FePt2 (space group I4/mmm), (001) surface, 11.3 Å film
functional: HSEsol
remark: doubtful: it includes the strain energy of another functional's geometry
E<sub>surf</sub>: 1.7 J m-2

PbSnTe<sub>2</sub>(11-20) surface (space group R-3m), 4.5 Å film
functional: DFT (LDA)
CBM depth below vacuum: 4.0 eV

VNICl3 (space group P-1)
functional: rev-vdW-DF2
remark: doubtful
directionally averaged hole effective mass (harmonic mean): 1.617 m₀

Bi<sub>4</sub>Sb<sub>2</sub>Se<sub>3</sub>Te<sub>6</sub> (space group P3m1), point defect Sb<sub>Bi</sub><sup>0</sup> (site 2 of 4), 45-atom cell, from the pure elements
functional: optPBE-vdW
remark: doubtful: it includes the strain energy of another functional's geometry
energy of formation: 0.2 eV

CaRuO3 (space group R-3c)
functional: hybrid DFT (HSE06)
electronic density of states near the Fermi level (within about 0.2 eV): 0.189 states/eV per atom
spin polarisation near the Fermi level: -100 %

CoPd<sub>3</sub>Ni<sub>3</sub> (space group R3m)
functional: DFT (PBEsol)
electronic density of states near the Fermi level (within about 0.2 eV): 1.433 states/eV per atom
spin polarisation near the Fermi level: -65.74 %
largest single-site spin moment (m<sub>max</sub>): 1.819 μB

MoCo<sub>2</sub>(10-10) surface (space group P6<sub>3</sub>/mmc), 12.0 Å film
functional: DFT (PBEsol)
electronic density of states near the Fermi level (within about 0.2 eV): 1.403 states/eV per atom
spin polarisation near the Fermi level: -3.80 %
largest single-site spin moment (m<sub>max</sub>): 1.161 μB

LaPt<sub>2</sub>Si<sub>2</sub> (space group Fmmm)
functional: SevenNet-l3i5 (machine-learned potential)
bulk modulus B: 132 GPa

Cs<sub>2</sub>KRbCa<sub>4</sub>Bi<sub>4</sub> (space group I4mm)
functional: hybrid DFT (HSE06)
shear modulus (VRH average): 8.51 GPa
aggregate Young's modulus Y (VRH): 21.82 GPa
mixing energy relative to CsRbCa<sub>2</sub>Bi<sub>2</sub> and CsKCa<sub>2</sub>Bi<sub>2</sub> in the P4mm structure: 0.124 meV atom⁻¹
isotropic Poisson ratio (VRH): 0.282
aggregate compressional wave velocity V<sub>P</sub>: 2.539 km/s
S-wave velocity of the polycrystalline material: 1.399 km/s

GeSe2 (space group Fdd2), C substituting for Ge (site 1 of 2), 1 in 12
functional: DD-RSH-CAM
calculated width of the largest electronic gap close to E<sub>F</sub>: 2.715 eV
calculated energy of the lowest unoccupied state relative to the highest occupied state: 2.715 eV
expt.: undoped GeSe2 (P21/c): band gap = 2.74 eV (at an unstated temperature)

In<sub>6</sub>AlAs<sub>6</sub>Sb (space group Cm)
functional: DFT (r2SCAN)
a-axis lattice constant: 7.482 angstrom
b-axis length: 4.315 angstrom
lattice constant c: 24.94 angstrom

WMo<sub>2</sub>Al (space group P4<sub>2</sub>/mmc), point defect Re<sub>W</sub>, 1 in 8
functional: optB88-vdW
remark: doubtful: it includes the strain energy of another functional's geometry
substitution energy E<sub>sub</sub>: -0.2 eV

BaCrP<sub>2</sub>O<sub>7</sub> (space group P-1)
functional: hybrid DFT (HSE06)
a-axis lattice constant: 5.361 angstrom
b-axis length: 7.498 angstrom
lattice constant c: 7.607 angstrom
expt.: a = 5.382, b = 7.271, c = 7.589 Å (diffraction, on the paper's own axes)

Pr<sub>2</sub>BiO<sub>2</sub> (space group I4/mmm)
functional: DFT (r2SCAN)
electronic density of states near the Fermi level (within about 0.2 eV): 0.678 states/eV per atom
spin polarisation near the Fermi level: 78.52 %
largest single-site spin moment (m<sub>max</sub>): 1.918 μB

CuAgSiSSe2 (space group P21)
functional: MS0
remark: doubtful: it includes the strain energy of another functional's geometry
mixing energy relative to Cu<sub>2</sub>SiSSe<sub>2</sub> and Ag<sub>2</sub>SiSSe<sub>2</sub> in the Cmc21 structure: 4.731 meV atom⁻¹

YCu<sub>6</sub>Ge<sub>2</sub> (space group P4/mmm), point defect V<sub>Y</sub><sup>0</sup>, 36-atom cell, from the pure elements
functional: DFT (r2SCAN)
energy of formation: 4.0 eV

Ti<sub>4</sub>AlGeN<sub>2</sub>(11-20) surface (space group P-6m2), 4.5 Å film
functional: DFT (PBEsol)
vacuum work function: 3.5 eV

AuCuSi<sub>2</sub> (space group P2/m)
functional: vdW-DF2
electronic density of states near the Fermi level (within about 0.4 eV): 0.153 states/eV per atom

VCrRuGa (space group F-43m)
functional: WC
remark: doubtful
calculated bandgap energy: 0.0 eV

W<sub>5</sub>Mo<sub>3</sub> (space group R32)
functional: DFT (PBEsol)
bulk modulus B: 301 GPa

pyrite-type palladium pernitride, point defect Ir<sub>Pd</sub>, 1 in 16
functional: MS-B86bl
remark: doubtful: it includes the strain energy of another functional's geometry
substitution energy E<sub>sub</sub>: 0.2 eV

CuAl<sub>4</sub>(10-11) surface (space group R-3m), 4.9 Å film
functional: DFT (r2SCAN)
remark: doubtful
electronic density of states near the Fermi level (within about 0.2 eV): 0.326 states/eV per atom

AgBi<sub>2</sub>S<sub>3</sub>Cl (space group P2<sub>1</sub>/m)
functional: DFT (PBEsol)
volume per atom: 23 Å3/atom
expt.: volume = 23.39 Å³/atom (diffraction)

MgRuGa (space group I4mm), (110) surface, 6.7 Å film
functional: DFT (r2SCAN)
vacuum work function: 4.2 eV

TaNbMo<sub>4</sub>P<sub>6</sub> (space group P-6m2), point defect V<sub>Mo</sub><sup>0</sup> (site 1 of 2), 48-atom cell, from the pure elements
functional: SevenNet-l3i5 (machine-learned potential)
energy of formation: 1.6 eV

SrGa5 (space group P6/mmm)
functional: optPBE-vdW
electronic density of states near the Fermi level (within about 0.2 eV): 0.439 states/eV per atom

NaNiO<sub>2</sub> (sodium nickel oxide) (space group P2<sub>1</sub>/c), (010)-oriented surface, 13.5 Å film
functional: r²SCAN+rVV10
VBM depth below vacuum: 4.2 eV

full-Heusler CrCo<sub>2</sub>Ga, point defect Fe<sub>Cr</sub>, 1 in 8
functional: PBEsol+DMFT
largest screened d-shell local moment in the paramagnetic phase: 2.504 μB
max. d-shell μ<sub>inst</sub>: 2.978 μB

Pt<sub>4</sub>Pd<sub>3</sub>(010) surface (space group Immm), 9.8 Å film
functional: r²SCAN+SOC
remark: doubtful: it includes the strain energy of another functional's geometry
E<sub>surf</sub>: 1.9 J m-2

KIrTe<sub>2</sub> (space group C2/m)
functional: DFT (PBEsol)
remark: doubtful
electron effective mass m*: 0.23 m₀

Ti<sub>3</sub>Fe<sub>2</sub>Pd(110) surface (space group P4/mmm), 4.1 Å film
functional: DFT (r2SCAN)
E<sub>surf</sub>: 2.2 J m-2

Hf2PdNi3Al2 (space group P3m1), (11-20) surface, 4.1 Å film
functional: hybrid DFT (HSE06)
calculated bandgap energy: 0.0 eV